Computed values

Q: What does HSE06 give for Ga4CO4 (Cmc21, #36)?
A: The calculated band-gap energy is 4.26 eV.

Q: What does r²SCAN give for Rh3AsP (I212121, #24) ((100) biaxial strain, ε = +1.6%)?
A: The calculated band-gap energy is 0.00 eV.

Q: What does DD-PBE0 give for SrCaPd2O6 (Amm2)?
A: The calculated band-gap energy is 1.88 eV.

Q: What does r²SCAN give for Al3In2As3P2 (Imm2, #44) (under 4 GPa)?
A: The calculated band-gap energy is 1.52 eV.

Task: estimate the MGGAC result for LuSbO4 (P2/c).
Answer: calculated band-gap energy 3.35 eV

Q: What does LC-ωPBE give for BiCu2LaO2Se2 (P4mm, #99) ((100) biaxial strain, ε = +0.5%)?
A: The calculated band-gap energy is 5.39 eV.

Task: estimate the r2SCAN+D3(BJ) result for CaBaF4 (Cmcm, #63).
Answer: calculated band-gap energy 6.73 eV

Task: estimate the r²SCAN result for Sn2CdZnP3Sb (P1, #1) (cell parameters taken from MgZnSn2P3Sb).
Answer: calculated band-gap energy 0.57 eV

Task: estimate the HSE06 result for Zn6Cu2Ag2LuLa (Imm2, #44) ((010) biaxial strain, ε = -1.6%).
Answer: calculated band-gap energy 0.00 eV

Task: estimate the HSE06 result for SnCdCu2Te4 (I-42m, #121).
Answer: calculated band-gap energy 0.65 eV

Task: estimate the vdW-DF3-opt2 result for nickel monosilicide (NiSi) (Pmmn, #59).
Answer: calculated band-gap energy 0.00 eV
In experiments on NiSi (Pnma), the band gap is 0 eV (a metal, no gap).

Task: estimate the HSE06 result for BaMg2N2 (P-3m1).
Answer: calculated band-gap energy 1.95 eV

Q: What does HISS give for Al4Cu2NiIr (Pmmm, #47)?
A: The calculated band-gap energy is 0.00 eV.

Q: What does LDA give for rutile tin(IV) oxide ((110) biaxial strain, ε = +1.2%)?
A: The calculated band-gap energy is 0.74 eV.
When unstrained SnO2 (rutile, P42/mnm) is measured, the band gap is 3.5 eV.

Task: estimate the HSE06 result for Mo3Co (Immm, #71) (uniaxial strain ε = -0.5% along [001]).
Answer: calculated band-gap energy 0.00 eV

Task: estimate the LAK result for PdBa (R-3m, #166).
Answer: calculated band-gap energy 0.00 eV